Simulation summary

compound & symmetry & system & method & remark & result & expt. \\
\hline
Mg2Cd2ZnSe5 & Imm2 & - & optB86b-vdW & - & calculated bandgap energy 1.30 eV & - \\
TiSi2C3 & P3m1 & +0.5% biaxial strain in the (10-10) plane & PBEsol+DMFT & - & largest long-lived d-shell local moment in the paramagnetic state 0.067 μ_B; maximum equal-time d-shell moment 1.462 μ_B & - \\
PoGa2Se4 & I4/m & - & LDA & - & bulk modulus 27 GPa & - \\
Fr2CuAgTiSe4 & C222 & on the lattice of Fr2CuAgTiTe4 & HSE06 & - & calculated smallest direct gap 2.683 eV & - \\
In6WO12 & R-3 & +3% biaxial strain in the (0001) plane, other dimensions held & HSE06 & - & calculated smallest direct gap 3.333 eV & - \\
CdHe2TiF6 & Fm-3m & - & HSE06 & - & calculated smallest direct gap 7.056 eV & - \\
Ir2CdAl & Cmmm & - & PBEsol & - & electronic DOS in a window of about ±0.4 eV centered on the Fermi energy 0.463 states/eV per atom & - \\
chalcopyrite ZnSnAs2 & I-42d & - & HSE06 & - & volume per atom 25.5 Å3/atom & volume = 25.04 Å³/atom (diffraction) \\
A7 Sb & - & - & HSE06 & - & volume per atom 31.1 Å3/atom & volume = 30.20 Å³/atom (diffraction) \\
InSbSe2 & R-3m & - & r2SCAN & - & volume per atom 27.2 Å3/atom & - \\
Ba2AgAuO4 & C2/m & - & OFR2 & - & volume per atom 17.5 Å3/atom & - \\
stannite Cu2CdSnSe4 & - & +4.5% uniaxial strain along [001], other dimensions held & r2SCAN+D3(BJ)+SOC & - & E_strain 11.58 meV atom⁻¹; uniaxial stress σ (positive in tension) 3.345 GPa & - \\
CsRbGeCl4 & I4mm & -1% uniaxial strain along [110] & HSE06 & - & length of lattice vector a 5.253 Å; cell length c 17.01 Å; ρ 3.062 g/cc; mean nearest-neighbour distance 2.847 Å; minimum first-shell coordination distance d_min of Ge 2.511 Å; largest Ge–ligand distance in the first coordination shell 2.900 Å & - \\
Ba2BiNbO6 & R-3 & +2% biaxial strain in the (0001) plane, other dimensions held & HISS & - & calculated smallest direct gap 3.756 eV & Ba2BiNbO6 (double perovskite, R-3): smallest direct gap = 3.24 eV (film, UV-vis transmission and reflection) \\
PbSiS4 & I-4 & - & r2SCAN & - & formation energy from the elements -0.45 eV atom⁻¹ & - \\
Ag5Se & P-62m & - & HISS & - & calculated bandgap energy 0.00 eV & - \\
Pd2AgGa2 & P-3m1 & - & PET-OMat-S (machine-learned potential) & - & elastic constant C44 2.67 GPa; Poisson's ratio (Hill) 0.446 & - \\
wurtzite-stannite MgCu2SiS4 & - & -3.6% biaxial strain in the (010) plane & PBEsol & - & E_strain 19.05 meV atom⁻¹; mean in-plane stress σ∥ (positive = tensile) -4.486 GPa & - \\
TiCu2Sn & P4/mmm & - & r2SCAN & - & volume per atom 15.3 Å3/atom & - \\
Be4CdS5 & I-4m2 & - & PBEsol & - & signed birefringence (nε − nω) 0.058 & - \\
La2SeSHF & P-6m2 & 2 + 2 superlattice & SevenNet-l3i5 (machine-learned potential) & - & bulk modulus 75 GPa & - \\
CsAlC2O6 & R-3 & - & r2SCAN-L & - & calculated smallest direct gap 5.081 eV & - \\
KGeSb & R3m & - & r2SCAN & - & formation energy from the elements -0.34 eV atom⁻¹ & - \\
Zn5S2SeTe2 & Cm & - & PBEsol & - & formation energy from the elements -0.59 eV atom⁻¹ & - \\
Cu2In2S3Te & C2 & +3.6% shear strain between [100] and [010] & M05-2X & - & calculated bandgap energy 3.56 eV & - \\
Li2O & P42/mnm & +1% biaxial strain in the (001) plane & r2SCAN & - & volume per atom 9.5 Å3/atom & unstrained Li2O (Fm-3m): volume = 8.23 Å³/atom (diffraction) \\
PdGa2F6 & Fm-3m & - & LDA & without LO-TO splitting & highest phonon wavenumber at q = 0 (without LO–TO splitting) 597 1/cm & - \\
Nb2VMn3Al6 & Imm2 & - & LAK & - & electron effective mass 0.58 mₑ & - \\
ZrSn2S3Se3 & P3m1 & +1.5% uniaxial strain along [11-20], other dimensions held & r2SCAN+D3(BJ) & without LO-TO splitting & highest phonon wavenumber at q = 0 (without LO–TO splitting) 328 1/cm & - \\
RhIr3 & Cmmm & - & r2SCAN & - & electronic DOS in a window of about ±0.2 eV centered on the Fermi energy 1.005 states/eV per atom; Fermi velocity averaged over the Fermi surface 6.215 10⁵ m/s; polarization-averaged intraband plasma energy 9.999 eV; direction-averaged ρλ 3.784 10⁻¹⁶ Ω m² & - \\
HgSc2Se2Te2 & C2 & -1.5% biaxial strain in the (001) plane & PBEsol & - & E_strain 1.549 meV atom⁻¹; mean in-plane stress σ∥ (positive = tensile) -0.505 GPa & - \\
TiHfNiAu & P4mm & - & r2SCAN & - & ρ 12.25 g/cc; mean nearest-neighbour distance 2.686 Å; length of lattice vector a 3.271 Å; cell length c 6.106 Å; average distance from the Hf site to its 14 nearest neighbors 2.976 Å & - \\